Compound	Symmetry	System	Method	Result	lab value
Sc3Se4	No. 65	-	r2SCAN meta-GGA	phonon-limited resistivity at 300 K along the best direction in r2SCAN, with any correction for spin-orbit coupling 27.19 μΩ cm	-
CoPRuS	No. 31	NM calculation	r2SCAN meta-GGA	density 6.99 g/cm³; cohesive energy 4.73 eV/atom; states at Fermi level 0.292 per eV per atom	-
B5NiV3	No. 63	-	r2SCAN meta-GGA	volume 8.3 Å³ per atom	-
SrMn(CO3)2	R-3c	-	r²SCAN+U	magnetic moment 0.00 μB per atom	-
LuO6TaTi	No. 14	-	HSE06 hybrid DFT	theoretical band gap 5.27 eV	-
Ga4N6Zn3	No. 58	-	r2SCAN meta-GGA	density 5.46 g/cm³; energy above competing phases 59 meV/atom; cohesive energy 3.78 eV/atom	-
CdInPS	No. 156	temperature: 300	Boltzmann equation in PET-MAD, on a structure that the potential relaxed and DFT didn't	share of the lattice thermal conductivity that is tunnelling between modes at 300 K by the Boltzmann equation in a learned potential 0.13 %; share of the heat-carrying phonons' scattering that is by four-phonon collisions at 300 K by the Boltzmann equation in a learned potential 24.0 %; free path beyond which half of the heat is carried at 300 K by the Boltzmann equation in a learned potential 224.7 nm; lattice thermal conductivity along a at 300 K by the Boltzmann equation in a learned potential 18.12 W/(m K); lattice thermal conductivity along b at 300 K by the Boltzmann equation in a learned potential 18.12 W/(m K); lattice thermal conductivity along c at 300 K by the Boltzmann equation in a learned potential 17.74 W/(m K)	-
HgZnAs4	P41	-	r²SCAN+rVV10	magnetic moment 0.00 μB per atom	-
CuAl2-type NiZr2	-	NM calculation	r2SCAN meta-GGA	formation energy -0.30 eV per atom	NiZr2 (I4/mcm): formation enthalpy = -93.5 kJ/mol (by direct synthesis calorimetry)
Bi3Ga4Sb	No. 121	-	r2SCAN meta-GGA	density 6.84 g/cm³; energy above competing phases 3 meV/atom; cohesive energy 2.67 eV/atom; states at Fermi level 0.02 per eV per atom	-
BeCdSn2As4	I-42m	-	r²SCAN+rVV10	lattice thermal conductivity along a at 300 K by the Boltzmann equation in r2SCAN 14.93 W/(m K); lattice thermal conductivity along b at 300 K by the Boltzmann equation in r2SCAN 14.93 W/(m K); lattice thermal conductivity along c at 300 K by the Boltzmann equation in r2SCAN 11.55 W/(m K); free path beyond which half of the heat is carried at 300 K by the Boltzmann equation in r2SCAN 214.5 nm; mean lattice thermal conductivity with one isotope of each element at 300 K by the Boltzmann equation in r2SCAN 14.35 W/(m K); share of the heat-carrying phonons' scattering that is by four-phonon collisions at 300 K by the Boltzmann equation in r2SCAN 13.0 %	-
Au2CdPd3	No. 164	-	r2SCAN meta-GGA	shear modulus 35 GPa; Young's modulus 97 GPa	-
GaN3TiZn	No. 4	-	at 0 K, r²SCAN	largest clamped Pockels coefficient r 3.60 pm/V; largest clamped n³r over the permittivity along the field 4.42 pm/V; clamped n³r in the best direction 63.9 pm/V	-
PON	I-43m	-	a learned potential, at 300 K with vibrations, on a structure that the potential relaxed and DFT didn't	volume at 300 K with vibrations by a learned potential 17.80 Å³ per atom	-
KAgTa2Si4O14	P21	-	r2SCAN meta-GGA	theoretical band gap 3.83 eV	-
Al8Ni6SiTb2Zn	No. 65	-	r2SCAN meta-GGA	resistivity at 300 K of a square wire 8 nm wide in r2SCAN 13.4 μΩ cm	-